According to HSE06, substitutional Rh on the Al site in chalcopyrite AgAlS2 (1 of 8 replaced) (remark: doubtful) has a calculated widest DOS gap near the Fermi level EF of 0.860 eV. Experiment gives undoped AgAlS2 (I-42d) a band gap of 3.13 eV (single crystal, room-temperature gap).
According to LDA, a neutral P vacancy in Cr6AlP in Pm-3 (32-atom cell, from the pure elements) (remark: doubtful: it includes the strain energy of another functional's geometry) has an E_form of 4.91 eV.
According to LDA, the Ca6Pd5Ag(010) surface in No. 65 (14.9 Å slab) (remark: doubtful: it includes the strain energy of another functional's geometry) has a γ_surf of 1.02 J/m^2.
At the TASK level, a sheet of VTe2H in R3m (1 layer) shows an electron effective mass of 0.57 m_e.